Calculated properties

1. HfZrTi2S8 (space group Cmm2), +1% biaxial strain in the (001) plane: GGA-PBE cell volume per atom 21.8 Å³ per atom
2. NaCrO2 (space group C2/m), -1.5% biaxial strain in the (001) plane: GGA-PBEsol cell volume per atom 9.8 Å³ per atom
3. AuCu6 (space group R-3m): EAM (force field) cell volume per atom 12.8 Å³ per atom
4. lead tin telluride PbSnTe2 (space group P4/mmm), +2.4% uniaxial strain along [001]: r²SCAN cell volume per atom 34.4 Å³ per atom
5. indium(II) selenide (space group R3m), at 1.5 GPa: PBE+D3(BJ) cell volume per atom 27.7 Å³ per atom
6. Ga5BP6 (space group Cm): GGA-PBEsol cell volume per atom 18.4 Å³ per atom
7. NaCl-type scandium monobismuthide: SevenNet-0 (machine-learned potential) cell volume per atom 27.6 Å³ per atom
8. Co3RuGe2Si2 (space group Cm), -3% biaxial strain in the (001) plane: MACE-MPA-0 (machine-learned potential) cell volume per atom 12.9 Å³ per atom
9. B5N2P3 (space group Imm2), +2% biaxial strain in the (010) plane: PET-OMAD-S (machine-learned potential) cell volume per atom 9.4 Å³ per atom
10. ScSi2VO8 (space group I-4m2): GGA-PBE cell volume per atom 10.1 Å³ per atom
11. Hg3SeTe2 (space group P3m1): GGA-PBE cell volume per atom 34.7 Å³ per atom
12. MgZn6O7 (space group C2/m), -1.2% uniaxial strain along [010]: MACE-MPA-0+D3(BJ) (machine-learned potential) cell volume per atom 9.8 Å³ per atom
13. monoclinic cobalt diarsenide: PET-OMat-S (machine-learned potential) cell volume per atom 15.7 Å³ per atom; vs experiment: volume 15.42 Å³/atom (diffraction)
14. yttrium scandium indium nitride YScInN3 (space group Pm): MACE-MPA-0 (machine-learned potential) cell volume per atom 13.1 Å³ per atom
15. intermetallic TaNbW2 (space group P2/m), -1% uniaxial strain along [100]: PET-MAD-S 1.6 (machine-learned potential) cell volume per atom 16.8 Å³ per atom
16. α-PbO2-type SnO2 (space group Pbcn): PET-OMat-S (machine-learned potential) cell volume per atom 12.4 Å³ per atom; vs experiment: SnO2 (P42/mnm): volume 11.92 Å³/atom (diffraction)
17. intermetallic CuPt (space group P4/mmm), at 3 GPa: CHGNet 0.3.0 (machine-learned potential) cell volume per atom 13.7 Å³ per atom
18. magnesium metagermanate (space group Cm), +0.5% uniaxial strain along [100]: rigid-ion Morse (force field) cell volume per atom 10.9 Å³ per atom; vs experiment: unstrained MgGeO3 (C2/c): volume 10.88 Å³/atom (293 K, diffraction)
19. barium bismuth tantalum oxide Ba2BiTaO6 (space group Pmm2), +2% uniaxial strain along [001]: GGA-PBE cell volume per atom 18.4 Å³ per atom
20. iron monosulfide (space group P4/nmm), at 2 GPa: MACE-MPA-0 (machine-learned potential) (remark: doubtful: it relaxed to a cell whose proportions differ from the given one's by over 8%) cell volume per atom 17.3 Å³ per atom; vs experiment: FeS (P4/nmm) at ambient pressure: volume 17.03 Å³/atom (298 K, diffraction)
21. silver indium sulfide AgIn2S4 (space group I4/mmm): GGA-PBE cell volume per atom 23.5 Å³ per atom
22. intermetallic TaTi2Al6 (space group C222), at 10 GPa: r²SCAN cell volume per atom 15.4 Å³ per atom
23. MoW3S2Se6 (space group P3m1), -2.4% uniaxial strain along [11-20]: GFN1-xTB (tight binding) cell volume per atom 18.1 Å³ per atom
24. titanium platinum silicide TiPtSi2 (space group Pmn2_1), +1% biaxial strain in the (001) plane: PET-MAD-S 1.6 (machine-learned potential) cell volume per atom 15.6 Å³ per atom
25. hafnium tantalum molybdenum carbide HfTa2MoC4 (space group R3m), +1.5% uniaxial strain along [1-100]: MACE-MPA-0 (machine-learned potential) cell volume per atom 11.3 Å³ per atom
26. Cu2TeSe (space group P-6m2): GGA-PBE cell volume per atom 19.1 Å³ per atom
27. vanadium(III) nitride (space group P6_3/mmc): PET-OMat-S (machine-learned potential) cell volume per atom 8.6 Å³ per atom; vs experiment: VN (Fm-3m): volume 8.79 Å³/atom (diffraction)
28. intermetallic LaNiInGa (space group Cmmm): vdW-DF cell volume per atom 23.2 Å³ per atom
29. Hg2AuBi (space group F-43m), at 1.5 GPa: r²SCAN cell volume per atom 23.6 Å³ per atom
30. Cd4Se3Te (space group P3m1): GGA-PBEsol cell volume per atom 29.7 Å³ per atom
31. GaMo2C MAX phase: r²SCAN cell volume per atom 13.3 Å³ per atom
32. 4H-zinc monosulfide (space group P6_3mc), started as P63mc: MACE-MPA-0 (machine-learned potential) cell volume per atom 20.2 Å³ per atom; vs experiment: volume 19.81 Å³/atom (4-layer polytype, diffraction)